Calculated properties

| Crystal | Space group | System | observed | Theory | Remark | Result |
|---|---|---|---|---|---|---|
| CsRbO$_{6}$Cl$_{2}$ | R3m | Se$_{Cl}$ defect (site 2 of 2), 1 in 6 | - | DFT-PBE | - | lattice constant a 6.282 Å; lattice constant c 18.65 Å; mean distance from the doped site to its 3 nearest neighbours 1.688 Å; change in volume per atom 1.259 % |
| HfTiN2 | P4/nmm | (100) surface, 7.8 Å film | - | SCAN | - | density of states within about 0.2 eV of the Fermi level 0.518 states/eV per atom |
| ZrGeTe$_{4}$ | Cmc2$_{1}$ | atomically thin sheet, 2 layers | - | PBE+D3(BJ) | - | mean electron effective mass 0.35 m_e |
| 4H-carborundum | - | Al$_{Si}$ defect (site 2 of 2), 1 in 16 | - | DFT-PBEsol | - | lattice constant a 3.091 Å; lattice constant c 10.16 Å; mean distance from the doped site to its 4 nearest neighbours 1.979 Å; change in volume per atom 1.008 % |
| Zr$_{4}$TaC$_{5}$ | I4/mmm | (110) surface plane, 9.2 Å film | - | rev-vdW-DF2 | - | work function 4.1 eV |
| gamma-Ba$_{4}$Ta$_{2}$O$_{9}$ | P6$_{3}$/m | - | - | DFT-r2SCAN | doubtful: it includes the strain energy of another functional's geometry | formation energy -3.2 eV/atom |
| C54-titanium disilicide | - | (001) surface plane, 4.3 Å film | - | DFT (LDA) | - | density of states within about 0.2 eV of the Fermi level 0.786 states/eV per atom |
| HfNb$_{8}$N$_{9}$ | C2 | middle pair | - | DFT-r2SCAN | - | shortest distance between the two Hf atoms 4.106 Å |
| GaAlAsSb | Pmm2 | Zn substituting for Ga, 1 in 8 | - | PBE+D3 | doubtful: it includes the strain energy of another functional's geometry | substitution energy 0.7 eV |
| Si$_{4}$Sn$_{3}$Ge | P$\bar{4}$3m | Sb$_{Sn}$ defect, 8.33% Sb | - | DFT-PBEsol | - | density of states within about 0.4 eV of the Fermi level 0.236 states/eV per atom |
| Si$_{2}$CGe | Cm | (010) surface plane, 6.9 Å film | - | DFT-PBEsol | - | electron affinity 4.4 eV |
| SnGe$_{3}$Si$_{2}$N$_{8}$ | Pm | neutral V$_{Ge}$ defect (site 1 of 3), 28-atom cell | - | DFT-PBE | doubtful | largest spin moment on one atom 0.364 μB |
| HfZrTi2N4 | I4/mmm | Ta substituting for Hf, 1 in 4 | - | DFT-PBE | doubtful: it includes the strain energy of another functional's geometry | substitution energy 1.4 eV |
| wurtzite mercury(II) telluride | - | (10$\bar{1}$0) surface plane, 8.0 Å film | HgTe (F-43m): ionisation energy 5.5 eV (photoelectric threshold) | DFT-PBEsol | - | ionization energy 4.9 eV |
| Ta | Im-3m | (110) surface, 11.6 Å film | - | DFT-PBEsol | - | density of states within about 0.2 eV of the Fermi level 1.333 states/eV per atom |
| RhPtAl$_{2}$ | P4/mmm | (110) surface plane, 8.8 Å film | - | DFT-PBEsol | - | work function 4.8 eV |
| TaPtSe4 | P-3m1 | neutral Se-on-Pt antisite, 24-atom cell, from the pure elements | - | r2SCAN+rVV10 | doubtful: it includes the strain energy of another functional's geometry | formation energy 1.9 eV |
| stishovite (silicon(IV) oxide) | - | (110) surface plane, 9.0 Å film | SiO2 (amorphous): ionisation energy 9.4 eV | PBE+D3(BJ) | - | ionization energy 7.7 eV |
| Zr3TiN4 | Pm-3m | Hf substituting for Ti, 1 in 4 | - | DFT-PBE | doubtful | substitution energy -0.4 eV |
| ScAl$_{3}$O$_{6}$ | R3 | Ti$_{Sc}$ defect, 1 in 4 | - | DFT-PBE | - | calculated widest gap near the Fermi level 3.857 eV; calculated gap between filled and empty levels 0.000 eV |
| Nb$_{2}$CN | C2/m | (100) surface plane, 6.7 Å film | - | RPBE | - | density of states within about 0.2 eV of the Fermi level 0.452 states/eV per atom |
| In2TeSe | P4/mmm | (110) surface, 9.2 Å film | - | AM05 | - | density of states within about 0.2 eV of the Fermi level 0.430 states/eV per atom |
| ZnPS3 | C2/m | sheet, 2 layers | bulk ZnPS3 (C2/m): optical gap 3.4 eV | DFT-HSE06 | - | calculated band gap 3.3 eV |
| HfTe5 | Cmcm | sheet, 2 layers | bulk HfTe5 (Cmcm): band gap 0.01 eV (single crystal, 4.2 K, magneto-infrared Landau level spectroscopy) | DFT-PBEsol | - | calculated band gap 0.0 eV |
| beta-trigermanium tetranitride | - | - | - | DFT (LDA) | - | calculated band gap 2.2 eV |
| NiHg$_{2}$CdPb$_{2}$ | R$\bar{3}$m | - | - | DFT-PBEsol | - | formation energy 0.1 eV/atom |
| SnGe4C | P3m1 | (11-20) surface, 5.8 Å film | - | PW91 | doubtful: it includes the strain energy of another functional's geometry | surface energy 0.2 J/m2 |
| Ba$_{2}$ZrHfO$_{6}$ | P4/mmm | neutral V$_{Ba}$ defect, 30-atom cell | - | DFT-PBE | - | mean outward shift of the defect site's first shell of neighbours 0.085 Å; largest shift of a host atom 0.111 Å |
| PbRuO$_{4}$ | P$\bar{4}$2$_{1}$m | - | - | DFT-PBEsol | - | formation energy -1.0 eV/atom |
| TaNb2BiO10 | Amm2 | neutral Ta-on-Nb antisite (site 2 of 2), 28-atom cell, from the pure elements | - | DFT-PBE | - | formation energy -0.6 eV |
| TiMo | Cmmm | (010) surface plane, 9.2 Å film | - | WC | - | density of states within about 0.2 eV of the Fermi level 1.111 states/eV per atom |
| SnGeSi$_{4}$O$_{12}$ | C2 | - | - | DFT-PBE | - | volume 14 Å³/atom |